First-principles data

## CdIn2Se4 (Fmm2), Sc substituting for In (site 2 of 2), 1 in 8
vdW-DF3-opt1 results
remark: doubtful: it includes the strain energy of another functional's geometry
ΔE$_{sub}$: -2.11 eV

## HgSbP(11-20) slab (P3m1, #156), 9.6 Å slab
r2SCAN results
calculated smallest valence-to-conduction band gap at the same k-point: 1.031 eV

## AlNiAg$_{2}$Te$_{4}$ (C2, #5)
LDA results
electronic DOS in a window of about ±0.4 eV centered on the Fermi energy: 0.653 states/eV per atom

## Si$_{6}$CSn$_{4}$Ge (P1, #1), Sb$_{Sn}$ (site 2 of 4), site fraction 1/12
r2SCAN results
lattice parameter along the a axis: 5.629 angstrom
unit-cell parameter b: 6.875 angstrom
c-axis length: 8.055 angstrom
average distance from the impurity site to the 4 nearest atoms: 2.673 angstrom
atomic volume change ΔΩ/Ω$_{0}$: 0.163 %

## Zn$_{6}$Ni (Cmcm, #63), V$_{Zn}^{0}$ (next to 2 Ni and 9 Zn), 28-site supercell, μ_Ni at the Ni-rich limit
GAM results
remark: doubtful: it includes the strain energy of another functional's geometry
energy of formation: 1.27 eV

## Fe2CoPtNi2 (P4mm), (110) surface, 7.3 Å film
HSE06 results
WF: 4.38 eV

## Nb$_{2}$AlC (Cm, #8)
PBEsol results
remark: doubtful: it relaxed to a cell whose proportions differ from the given one's by over 8%
C$_{33}$: 309.3 GPa
C$_{44}$: 139.0 GPa
VRH Poisson's ratio: 0.233
aggregate compressional wave velocity V$_{P}$: 7.271 km/s
polycrystalline shear wave velocity: 4.290 km/s
elastic-constant Debye temperature T$_{D}$: 582.8 K
observed: Nb2AlC (211 MAX phase, P63/mmc): longitudinal speed of sound = 7165 m/s, Debye temperature = 577 K (from elastic constants); Nb2AlC (P63/mmc): Poisson's ratio = 0.21 (polycrystal, ultrasonic speeds of sound), transverse speed of sound = 4.31 km/s (by ultrasonic pulse echo, on a polycrystal)

## IrCuLaGe$_{2}$(100) slab (I-4m2, #119), 6.3 Å slab
BEEF-vdW results
remark: doubtful: it includes the strain energy of another functional's geometry
γ$_{surf}$: 1.15 J m-2

## Lu$_{4}$Te$_{3}$O$_{4}$ (C2/m, #12)
PBEsol results
remark: doubtful: the k-mesh, or the interpolation on it, may be too coarse
strong-absorption edge at α = 10 × 10⁴ cm⁻¹: 0.733 eV
reflectance R at λ = 589 nm: 20.39 %
real refractive index (589 nm): 2.624
extinction coefficient κ (λ = 589 nm): 0.227

## SnVS$_{3}$Te (P3m1, #156), S$_{i}^{0}$, 24-atom supercell
optB88-vdW results
electronic DOS in a window of about ±0.4 eV centered on the Fermi energy: 0.462 states/eV per atom
spin polarisation near the Fermi level: 56.30 %
net μ$_{spin}$ per cell: 6.302 μ_B
largest local spin magnetic moment μ$_{spin}$: 1.582 μ_B

## Zn$_{2}$Pd$_{9}$Ta (P4/mmm, #123), V$_{Pd}^{0}$ (site 1 of 4), 48-atom supercell
r2SCAN results
average outward relaxation of the first-neighbor shell around the defect: -0.066 angstrom
max. displacement of host atoms: 0.085 angstrom

## AlPt$_{5}$ (C2/m, #12)
PBEsol results
elastic-constant Debye temperature T$_{D}$: 276.5 K

## Sb$_{2}$Se$_{2}$Te (R-3m, #166), Ta$_{Sb}$, site fraction 1/14
r²SCAN+rVV10 results
calculated largest eigenvalue gap in the neighborhood of the Fermi level: 0.769 eV
calculated electronic gap between occupied and empty levels: 0.000 eV

## PbGe2Br6 (C2/m)
HISS results
average electron effective mass: 0.41 m_e

## Ni$_{5}$Pd$_{2}$Co$_{7}$ (P3m1, #156), Au$_{Pd}$ (next to 6 Ni and 6 Pd), 25% Au substitution
r²SCAN+rVV10 results
electronic DOS in a window of about ±0.4 eV centered on the Fermi energy: 0.972 states/eV per atom
spin polarisation near the Fermi level: -70.24 %
net μ$_{spin}$ per cell: 33.95 μ_B
largest local spin magnetic moment μ$_{spin}$: 2.009 μ_B

## SrRu2IrGa4 (R-3m), neutral Sr vacancy, 32-atom cell, from the pure elements
optB88-vdW results
remark: doubtful: it includes the strain energy of another functional's geometry
energy of formation: 3.35 eV

## InZnHf$_{4}$C$_{2}$(11-20) slab (P-6m2, #187), 8.2 Å slab
r2SCAN results
electronic DOS in a window of about ±0.2 eV centered on the Fermi energy: 0.606 states/eV per atom

## Ni$_{2}$LaSi$_{2}$ (P4/nmm, #129), V$_{La}^{0}$, 30-atom supercell
r2SCAN results
average outward relaxation of the first-neighbor shell around the defect: -0.049 angstrom
max. displacement of host atoms: 0.152 angstrom

## NbTa$_{3}$Sc$_{4}$O$_{16}$ (C2, #5)
r2SCAN results
average electron effective mass: 2.56 m_e

## YZr4N4 (I4/m), C substituting for N, 1 in 16
PBEsol results
ΔE$_{sub}$: 1.87 eV

## SnK$_{2}$Se$_{3}$ (P-1, #2), Sn$_{i}^{0}$, 36-atom supercell, elemental reference states
mBEEF results
remark: doubtful: it includes the strain energy of another functional's geometry
energy of formation: 1.20 eV

## NbTiHf$_{2}$N$_{4}$ (I-4m2, #119)
MACE-MPA-0 (machine-learned potential) results
V/N: 11.0 Å³/atom

## Sc2ZrPd (P4/mmm), (110) surface, 7.0 Å film
r²SCAN+SOC results
γ$_{surf}$: 1.38 J m-2

## WPdNi4 (F-43m), neutral Ni-on-Pd antisite, 24-atom cell
r2SCAN results
electronic DOS in a window of about ±0.4 eV centered on the Fermi energy: 0.816 states/eV per atom

## SrIn2SnO6 (R-3)
HSE06 results
formation energy per atom: -1.91 eV atom⁻¹

## AlHf$_{8}$(001) slab (I4/mmm, #139), 8.5 Å slab
r2SCAN results
γ$_{surf}$: 1.84 J m-2

## GeSb$_{2}$Te$_{4}$ (GST124) (R3m, #160), Li$_{Ge}$, site fraction 1/4
r²SCAN+rVV10 results
ΔE$_{sub}$: -1.24 eV

## Ni$_{2}$PdCo(11-20) slab (R3m, #160), 6.4 Å slab
r2SCAN results
magnetization M: 0.95 μB/atom

## AgMo$_{5}$ (P2/m, #10)
PBEsol results
lowest zone-centre optic mode frequency (negative when imaginary): 64.37 cm-1

## Ni5SnAs2 (Immm)
PET-OMat-S (machine-learned potential) results
remark: without LO-TO splitting
highest phonon wavenumber at q = 0 (without LO–TO splitting): 279 cm-1

## Ni$_{3}$PdPtFe$_{5}$ (Amm2, #38)
HSE06 results
magnetization M: 1.83 μB/atom

## MgRb$_{2}$CsBr$_{5}$ (Immm, #71), V$_{Br}^{0}$ (next to 2 Mg), 36-atom supercell
SCAN+rVV10 results
net μ$_{spin}$ per cell: 1 μ_B
largest local spin magnetic moment μ$_{spin}$: 0.036 μ_B